DFT results

| Formula | Space group | Case | Method | Remark | Result | measured |
|---|---|---|---|---|---|---|
| ZnPo (zinc polonide) | #216 | - | r2SCAN+rVV10 | - | crystal density 7.33 g cm⁻³; energy above the lowest-energy combination of other phases -260 meV atom⁻¹; cohesive energy Ec 2.34 eV per atom | density = 7.2 g/cm³ (sphalerite) |
| bismuth copper palladium sulfide (BiCuPdS3) | #19 | - | HSE06 | - | calculated direct band gap 1.33 eV | - |
| indium aluminum arsenide (InAlAs2) | #160 | - | HSE06 | - | calculated direct band gap 1.33 eV; crystal density 4.74 g cm⁻³; energy above the lowest-energy combination of other phases 27 meV atom⁻¹ | - |
| RbAgPS3 | #12 | - | r²SCAN | - | crystal density 3.39 g cm⁻³; energy above the lowest-energy combination of other phases -13 meV atom⁻¹; cohesive energy Ec 3.35 eV per atom | - |
| pucherite (bismuth vanadium tetraoxide) | - | - | r2SCAN+rVV10 | - | formation energy from the elements -2.2 eV per atom | - |
| Sc-Ni-Al compound Sc4Ni3Al16 | #123 | - | r2SCAN, from the optical spectrum | - | conduction-electron plasma energy 3.14 eV | - |
| calcium ruthenium carbide (CaRu2C2) | #70 | - | r²SCAN | - | formation energy from the elements -0.1 eV per atom | - |
| Pr-Hg compound Pr3Hg8 | #166 | - | r2SCAN, with independent particles | - | film extinction coefficient at 193 nm 1.37; film n at 193 nm 0.88; absorber thickness for OD = 3 at λ = 193 nm 83 nm | - |
| Sc7Ir2S2 | Imm2 | - | r2SCAN, from the optical spectrum | - | conduction-electron plasma energy 1.37 eV | - |
| vanadium chromium carbide (V3CrC) | #12 | - | r²SCAN | - | formation energy from the elements -0.3 eV per atom | - |
| CuGa2AsTe2 | #119 | temperature: 300, bands: hse06, carriers: holes, doping: 19 | r2SCAN's bands fitted to HSE06's (with spin-orbit coupling) | - | electronic band gap used (HSE06 hybrid functional, spin-orbit effects included) 0.77 eV | - |
| strontium rhodium arsenide (SrRhAs2) | #63 | - | r²SCAN | - | highest zone-centre vibrational wavenumber excluding the longitudinal-optical (LO) shift 230 cm-1; minimum optical vibrational frequency 66 cm-1; RMS phonon frequency 143.6 cm-1 | - |
| Zr-In-Al compound Zr5In4Al | #83 | - | r²SCAN | - | cell volume per atom 21 Å3/atom | - |
| copper magnesium indium telluride (CuMgInTe3) | #20 | (011) slab | r²SCAN | - | surface energy σ 0.3 J m⁻² | - |
| chalcopyrite BeSiAs2 | #122 | - | r2SCAN+rVV10 | - | dω/dP of the highest-frequency Γ-point mode 8.88 cm⁻¹ per GPa; mode Grüneisen parameter γi for the highest zone-centre optical mode 1.36; dω/dP of the highest Raman-active mode 8.88 cm⁻¹ per GPa; min. mode Gruneisen parameter at Γ (wavenumbers over 50 cm⁻¹) -0.62; B (hydrostatic compression) 86 GPa; highest zone-centre vibrational wavenumber excluding the longitudinal-optical (LO) shift 560 cm-1 | - |
| chalcopyrite NaPN2 | #122 | - | full matrix elements in PBEsol, on HSE06's bands | - | full-matrix-element hole mobility 5 cm²/(V s) | - |
| hafnium tin oxide (Hf6Sn2O) | #128 | - | r²SCAN | - | elastic shear modulus 41 GPa; Young's modulus E 113 GPa | - |
| Ag2HgGeS4(010) | #7 | - | r2SCAN+rVV10 | - | surface energy σ 0.3 J m⁻² | - |
| AlVSe2O8 | P21/c | temperature: 300 | Boltzmann equation in r2SCAN+U+rVV10 | - | directionally averaged κL at room temperature (BTE, r2SCAN+U) 3.05 W/(m K); lowest directional κL at room temperature (vdW-corrected r²SCAN+U) 1.92 W/(m K); ratio of κph along the most conductive direction to that along the least conductive (300 K, Boltzmann equation, r²SCAN+U) 2.06; vdW-corrected r2SCAN+U average fractional phonon linewidth at room temperature 2.2 %; off-diagonal share of the phonon thermal conductivity at room temperature in an r2SCAN+U BTE calculation 17.15 % | - |
| Mg2SnS4 | Pnma | - | r²SCAN | - | κL along a at room temperature (BTE, r2SCAN) 1.92 W/(m K); lattice thermal cond. κ_latt ∥ b (T = 300 K, r2SCAN, Boltzmann eq.) 2.85 W/(m K); c-axis phonon thermal conductivity κph at room temperature (Boltzmann transport equation, r²SCAN meta-GGA) 3.51 W/(m K); phonon MFP at 50% of cumulative κL at room temperature from the Boltzmann transport equation with r2SCAN 33.6 nm; average lattice thermal conductivity κL at room temperature without isotope scattering (Boltzmann transport equation, r2SCAN) 2.81 W/(m K); four-phonon scattering rate of heat-carrying phonons normalized to their total rate at room temperature (Boltzmann equation, r2SCAN functional) 6.4 % | - |
| Li4V3OF11 | #1 | - | Boltzmann equation in r2SCAN+U | without scattering by spins | ratio of κph along the most conductive direction to that along the least conductive (300 K, Boltzmann equation, r²SCAN+U) 1.32; lattice thermal conductivity along the least conductive direction at room temperature (BTE, r2SCAN+U) 1.78 W/(m K); directionally averaged κL at room temperature (BTE, r2SCAN+U) 2.10 W/(m K); orientationally averaged lattice contribution to the thermal conductivity for a crystallite size of 50 nm at room temperature (DFT+U, r2SCAN functional) 1.7 W/(m K) | - |
| ZnS (zinc monosulfide) | #216 | temperature: 300 | Boltzmann equation in PET-MAD, on a structure that the potential relaxed and DFT didn't | - | isotropic average of the lattice thermal conductivity κl at room temperature from MLP-based BTE calculations 44.33 W/(m K); highest principal lattice thermal conductivity at room temperature from the Peierls–Boltzmann equation with a machine-learned force field 44.33 W/(m K); phonon thermal conductivity κph in the direction where it is lowest, from the Boltzmann equation with an ML potential at room temperature 44.33 W/(m K); lattice thermal conductivity anisotropy ratio κ_max/κ_min at room temperature (BTE, machine-learned potential) 1.00; average isotopically pure lattice thermal conductivity at room temperature (BTE, machine-learning potential) 50.85 W/(m K); mode-averaged relative phonon linewidth ⟨Γ/ω⟩ (MLFF + BTE, 300 K) 1.84 % | thermal conductivity = 27 W/(m K) (300 K) |
| Y2O2(O2) | #12 | - | r²SCAN | - | phonon thermal conductivity κph in the direction where it is highest, from the Boltzmann equation with r2SCAN at room temperature 18.67 W/(m K) | - |
| zinc manganese sulfide (Zn3MnS4) | #156 | - | r2SCAN+U | - | elastic shear modulus 29 GPa; Young's modulus E 77 GPa | - |
| KNaGdTaO5 | P4/nmm | - | r²SCAN | - | elastic shear modulus 43 GPa; Young's modulus E 110 GPa | - |
| barium zirconium oxide (Ba3Zr2O7) | #139 | - | DD-r2SCANH with spin-orbit coupling | - | calculated E_gap 5.7 eV | - |
| La-Ag-In compound LaAgIn5 | #123 | - | r²SCAN | - | r2SCAN pairing gap variation over the Fermi surface, with spin-orbit correction if any 44 %; clean-limit λL (r2SCAN, SOC-corrected where applicable) 45 nm; clean-limit coherence length (r2SCAN, with any SOC correction) 657 nm; λ × mean-squared phonon energy 53 meV²; ω_log (r2SCAN, with any SOC correction) 7.7 meV | - |
| hafnium titanium nitride (HfTi2N4) | #62 | - | r²SCAN | - | calculated E_gap 0.2 eV | - |
| NaSCN (sodium sulfocyanate) | #62 | - | HSE06 | - | calculated E_gap 5.3 eV | - |
| CuAu2AsSe4 | #82 | - | r²SCAN | - | spectral bandwidth of optical hyperbolicity 0.00 eV; C* value in CIELAB colour space 10; L* value 69; a* (redness/greenness) -8; b* (yellowness/blueness) 6; minimum plasma energy over polarizations 1.77 eV | - |
| Pt2Mo-type MoNi2 | - | - | r2SCAN+rVV10 | - | magnetic moment per atom 0.0 μ_B/atom | - |
| manganese iron boride (MnFeB) | #12 | (1-11) slab | r²SCAN | - | surface energy σ 2.7 J m⁻² | - |